First-principles data

Zn2Cd2Se2STe [Pmm2] | PET-MAD-S 1.6 (machine-learned potential) | isotropic aggregate V_S 1.992 km/s | Debye characteristic temperature from elastic data 223.8 K
HfTiAg [No. 107] | PBEsol | average volume per atom 18.2 Å3/atom
fcc iridium | PW91 | K_0 339 GPa [experiment: bulk modulus = 358 GPa (298 K)]
ordered Mg0.5Zn0.5F2 (100) [No. 65], 13.4 Å film | PET-MAD-S 1.6+D3(BJ) (machine-learned potential) | specific surface energy 0.75 J m-2
ordered In0.5Ga0.5S [No. 187], Mg substituting for In, 1 in 8 | LDA (remark: doubtful) | total spin magnetic moment of the cell 0.275 μ_B | largest atomic spin magnetic moment 0.083 μ_B
zinc-blende ZnS [No. 216] | Stillinger-Weber (force field) | aggregate compressional wave velocity V_P 5.138 km/s | isotropic aggregate V_S 2.309 km/s | Debye characteristic temperature from elastic data 286.9 K [experiment: longitudinal speed of sound = 5.51 km/s (β), transverse speed of sound = 2.56 km/s (sphalerite, mean value for mineral), Debye temperature = 315 K (cubic, 300 K)]
Ta2NbN3, slab cut parallel to the (10-10) plane, about 14 Å thick (on the ordered crystal's own axes), with P for the outermost N | RPBE | computed E_gap 0.00 eV
ordered Cd0.25Hg0.25Zn0.5Se0.5Te0.5 [No. 25] | PBEsol | average volume per atom 28.1 Å3/atom
BaNiS2 [P4/nmm], Al substituting for Ni, 12.5% Al | PBEsol | lattice parameter a 4.372 Å | c-axis length 8.779 Å | average nearest-neighbor distance at the 5-coordinate dopant site 2.353 Å | change in average atomic volume 1.707 %
IrWO5 (110) [No. 38], 4.1 Å film | r2SCAN | computed E_gap 0.00 eV
β-cristobalite silica [No. 122], Ge substituting for Si, 1 in 8 | HSE06@PBE | computed widest DOS gap near the Fermi level E_F 7.163 eV | computed occupied-unoccupied gap 7.163 eV [experiment: undoped SiO2 (phase not stated): band gap = 8.8 eV (approximate value)]
PdSe2 [Pa-3] | LDA | near-Fermi-level density of states (DOS, window half-width ≈ 0.4 eV) 0.553 states/eV per atom
BiSbSeTe2, neutral Te vacancy (next to 2 Bi and 1 Sb) in a sheet, 20-atom cell | HSE06 (remark: doubtful) | ionization potential (IP) 5.15 eV
MgSnN2 [P3m1], (11-20) surface, 3.5 Å film | vdW-DF2 | E_vac − E_CBM 4.40 eV
Ru2NiAl3 [No. 65], Fe substituting for Ru, 25% Fe | PBE (remark: doubtful) | near-Fermi-level density of states (DOS, window half-width ≈ 0.4 eV) 0.402 states/eV per atom
Ge2SiC [No. 115], neutral antisite Ge on the Si sublattice, 32-atom cell, from the pure elements | r2SCAN | formation energy E_f 0.13 eV
Sn4C3Ge [R3m] | r2SCAN (remark: doubtful: it includes the strain energy of another functional's geometry) | ΔH_f 0.74 eV atom⁻¹
BaSrSnTiO6 [No. 47] | PBEsol | ρ_calc 6.226 g/cm^3 | average nearest-neighbor distance 2.148 Å | lattice parameter a 4.030 Å | b lattice parameter 5.669 Å | c-axis length 5.691 Å | mean bond length at the Ba site for 12-fold coordination 2.859 Å
ordered Li6W0.5Mo0.5N4 [No. 115], neutral Li vacancy (site 1 of 4), 44-atom cell, from the pure elements | PBEsol | formation energy E_f 3.29 eV
AlBNSb [R3m], (11-20) surface, 8.5 Å film | LDA (remark: doubtful: it includes the strain energy of another functional's geometry) | specific surface energy 0.63 J m-2
MnCoGe2 (100) [No. 12], 5.5 Å film | LDA | total magnetic moment per atom 0.84 μB/atom
Al4Co3Ru [Im-3m] | PBE | near-Fermi-level density of states (DOS, window half-width ≈ 0.4 eV) 0.378 states/eV per atom | VRH shear modulus G 123.1 GPa | E_VRH 302.4 GPa | mixing enthalpy with respect to Pm-3m AlRu and Pm-3m AlCo -14.9 meV/atom | ν_H 0.229 | aggregate compressional wave velocity V_P 7.287 km/s
CdS [P63/mmc], (11-20) surface, 3.8 Å film | PBE | ionization potential (IP) 6.33 eV [experiment: CdS (phase not stated): ionisation energy = 7.26 eV (photothreshold)]
BN [P-6m2], sheet, 2 layers | LDA (remark: doubtful) | E_vac − E_CBM 1.84 eV [experiment: BN (cubic, F-43m): electron affinity = -0.3 eV]
HfSSe [No. 12] | PBE+D3(BJ) | average volume per atom 23.0 Å3/atom
CaF2-type cobalt disilicide (111), 15.4 Å film | AM05 | near-Fermi-level density of states (DOS, window half-width ≈ 0.2 eV) 0.454 states/eV per atom
ordered Cd0.5Zn0.5Se0.5Te0.5 [No. 160], Sb substituting for Zn, 1 in 7 | PBEsol (remark: doubtful: the moment doesn't fit the electron count, so bands are partly filled on this k-mesh) | total spin magnetic moment of the cell 0.750 μ_B | largest atomic spin magnetic moment 0.151 μ_B
ordered Ta0.5Nb0.5N (100) [No. 44], 7.4 Å film | PBE | work function 4.23 eV
chalcopyrite copper gallium sulfide (110), 7.6 Å film | revPBE+U (remark: doubtful: it includes the strain energy of another functional's geometry) | specific surface energy 0.32 J m-2
2H-SnS2 [P-3m1], sheet, 1 layer | HSE06@PBE | computed direct band gap 2.659 eV [experiment: bulk SnS2 (CdI2 type (C6), P-3m1): smallest direct gap = 2.88 eV (direct transition, optical absorption)]
ferrous chloride (FeCl2) [No. 166], isolated sheet, 3 layers | rev-vdW-DF2 | near-Fermi-level density of states (DOS, window half-width ≈ 0.2 eV) 0.802 states/eV per atom | spin polarization near E_F -100 % | largest atomic spin magnetic moment 3.498 μ_B
antimony triselenide (Sb2Se3) [No. 62] | LDA (remark: doubtful: it includes the strain energy of another functional's geometry) | ΔH_f -0.21 eV atom⁻¹ [experiment: formation enthalpy = -127.9 kJ/mol, or -0.2651 eV/atom (powder, 298.15 K, direct-synthesis block calorimetry)]